Simulation summary

formula & space group & functional & V/N [A^3/atom] & experiment \\
\hline
TlMg2OsO6 & R-3 & HSE06 hybrid DFT & 11.4 & - \\
Zr3C & P63/mmc & r2SCAN meta-GGA & 18.8 & - \\
lithium manganese vanadium oxide Li$_{6}$MnV$_{2}$O$_{6}$ & P$\bar{3}$m1 & r²SCAN+U & 8.9 & - \\
BiMo2O7(O3) & P21/m & r²SCAN+rVV10 & 14.1 & volume = 14.95 Å³/atom (diffraction) \\
VN2O7 & P-1 & r²SCAN+U+rVV10 & 14.8 & - \\
FeGa2S5 & Pnnm & r²SCAN+rVV10 & 21.4 & - \\
FeTaNb2O6F6 & R-3 & r²SCAN+U+rVV10 & 13.6 & - \\
vanadium tungsten oxide V$_{2}$WO$_{7}$ & P$\bar{1}$ & r²SCAN+U+rVV10 & 12.2 & - \\